Crystal & Space group & Functional & Formation energy [eV/atom] & experiment \\
\hline
orthorhombic bismuth triselenide & - & r2SCAN+D4 & -0.43 & Bi2Se3 (R-3m): formation enthalpy = -139 kJ/mol (at 298 K, by electromotive force measurements) \\
Ca$_2$LaYGa$_2$O$_8$ & P2$_1$/m & HSEsol & -3.00 & - \\
Ge2SiO6 & C2/m & r2SCAN+rVV10 & -2.18 & - \\
MnV2O4 & Fd-3m & SCAN & -2.50 & - \\